Computed values

When HfTaSi2 (space group Pmmm) is calculated with GGA-PBEsol, the E_form is -0.41 eV/atom. When MgAg₂ (space group Fd3̄m) is calculated with rVV10, the B_0 is 70 GPa. We ran GGA-PBE on Na3PS2Se2 (space group P21) and found that its m_e* is 0.56 m_0. When TiMoN2 (space group P3m1) is calculated with GGA-PBEsol, the ρ is 7.421 g/cm^3, the avg. NN distance r_NN is 2.129 Å, the lattice parameter a is 2.842 Å, the cell parameter along the c axis is 16.49 Å and the average of the 6 shortest interatomic distances from the Ti site is 2.113 Å. We ran GGA-PBEsol on FeCo4 (space group I4/mmm) (+2% uniaxial strain along [100], other dimensions held) and found that its near-Fermi-level density of states (DOS, window half-width ≈ 0.2 eV) is 0.976 states/eV per atom, its spin polarization around the Fermi energy is -62.30 %, its maximum site-projected spin moment is 2.483 Bohr magnetons, its strain energy is 5.037 meV atom⁻¹ and its σ_uniaxial (tensile > 0) is 7.598 GPa. When Pb₂Hg₃S₅ (space group I4̄m2) (-2% biaxial strain in the (001) plane) is calculated with PET-OMat-S (machine-learned potential), the strain energy is 2.181 meV atom⁻¹ and the half-trace of the in-plane stress tensor (compression negative) is -0.583 GPa. When MoVS₄ (space group P3̄m1) (-0.5% uniaxial strain along [1-100]) is calculated with PBE+D3(BJ), the near-Fermi-level density of states (DOS, window half-width ≈ 0.4 eV) is 0.277 states/eV per atom, the spin polarization around the Fermi energy is -17.32 %, the maximum site-projected spin moment is 0.709 Bohr magnetons, the strain energy is 0.296 meV atom⁻¹ and the σ_uniaxial (tensile > 0) is -0.977 GPa. When elpasolite Cs₂KInF₆ is calculated with HSE06@PBE, the computed minimum direct band gap is 7.704 eV. We ran GGA-PBEsol on LiV₂O₄ spinel (+1.5% biaxial strain in the (001) plane) and found that its near-Fermi-level density of states (DOS, window half-width ≈ 0.4 eV) is 0.646 states/eV per atom, its spin polarization around the Fermi energy is 72.29 %, its maximum site-projected spin moment is 1.019 Bohr magnetons, its strain energy is 2.826 meV atom⁻¹ and its half-trace of the in-plane stress tensor (compression negative) is 2.987 GPa. We ran HSE on K₂CuBiI₆ (space group Fm3̄m) and found that its computed minimum direct band gap is 2.009 eV. When CaCd₂As₂ (space group P3̄m1) (-1.5% biaxial strain in the (0001) plane) is calculated with SevenNet-0 (machine-learned potential), the lowest q = 0 optical phonon frequency ν_opt (minus sign if imaginary) is 58.29 cm-1. We ran GGA-PBE on Sb₄Ga₂PNAs₄ (space group C222) and found that its ρ is 5.211 g/cm^3, its avg. NN distance r_NN is 2.467 Å, its lattice parameter a is 6.466 Å, its length of lattice vector b is 15.14 Å, its cell parameter along the c axis is 6.321 Å and its first-shell ⟨d⟩ at the Sb site is 2.285 Å. We ran HSE on ordered PbS₀.₂Se₀.₂Te₀.₆ (space group I4mm) and found that its computed minimum direct band gap is 0.910 eV. When TaNiAl (space group Amm2) is calculated with GGA-PBE, the volume is 14.1 Å³ per atom. When BaCaZr2O6 (space group P4/mmm) is calculated with SevenNet-0 (machine-learned potential), the volume is 14.9 Å³ per atom. When CaPtGa (space group Pnma) (+2% uniaxial strain along [100]) is calculated with r²SCAN, the maximum distance from Pt to its first-shell neighbors is 2.667 Å and the average transverse strain is -0.613 %. When KLaHfFeO6 (space group F-43m) is calculated with MACE-MPA-0 (machine-learned potential), the volume is 12.8 Å³ per atom. When InPb2VO6 (space group Amm2) (on the lattice of ScPb2VO6) is calculated with GGA-PBEsol, the m_e* is 1.28 m_0. We ran r²SCAN on CsLiMoS4 (space group F-43m) and found that its m_e* is 3.15 m_0. When In₃Te₂S (space group I4/mmm) (at 1.5 GPa) is calculated with r²SCAN, the dilatation ΔV/V is -2.856 %. We ran GGA-PBEsol on ordered PbHf₀.₅Ti₀.₅O₃ (space group P4mm) and found that its m_e* is 0.82 m_0. When SrPtAs (space group P6₃/mmc) is calculated with GGA-PBE, the lattice parameter a is 4.295 Å, the cell parameter along the c axis is 9.099 Å, the ρ is 8.169 g/cm^3, the avg. NN distance r_NN is 2.775 Å, the min. As–1NN distance is 2.480 Å and the maximum distance from As to its first-shell neighbors is 2.480 Å. In the lab, SrPtAs (P63/mmc) shows a = 4.244, c = 8.989 Å (powder X-ray diffraction). When Cu₁₂Sn₃Sb (space group Pmm2) (-1.5% biaxial strain in the (001) plane) is calculated with r²SCAN, the maximum distance from Cu to its first-shell neighbors is 3.125 Å and the strain perpendicular to the (001) plane is 2.055 %. We ran PET-OMat-S (machine-learned potential) on Co₂PtNiSi₄ (space group Pm) (remark: without LO-TO splitting) and found that its top zone-centre optical mode is 439 cm-1. We ran GGA-PBE on ordered Ta₀.₅Nb₀.₅P (space group Pmm2) (+2% uniaxial strain along [010]) and found that its computed bandgap is 0.00 eV. We ran r²SCAN on ordered Ge₀.₂₅Si₀.₇₅O₂ (space group Immm) and found that its volume is 8.2 Å³ per atom. When Nb3CrSe6 (space group P6322) is calculated with GGA-PBEsol, the net spin moment is 0.30 μB/atom. When ZrO2 (space group P42/nmc) (-0.8% biaxial strain in the (001) plane) is calculated with GGA-PBEsol, the strain energy is 2.794 meV atom⁻¹ and the half-trace of the in-plane stress tensor (compression negative) is -4.672 GPa. We ran GGA-PBE on ordered Mg₀.₅Zn₀.₅O (space group Cm) and found that its computed minimum direct band gap is 1.878 eV. In the lab, Mg0.5Zn0.5O (alloy, P63mc) shows a band gap of 4.5 eV (film). We ran LDA on a two-dimensional structure of ordered InSe₀.₅S₀.₅ (remark: doubtful) and found that its E_vac − E_VBM is 6.46 eV. When AgLi2CuS2 (space group P-6m2) is calculated with GGA-PBEsol, the E_form is -0.60 eV/atom. When Cu4MgGa (space group P-6m2) (at 10 GPa) is calculated with GGA-PBEsol, the near-Fermi-level density of states (DOS, window half-width ≈ 0.2 eV) is 0.214 states/eV per atom.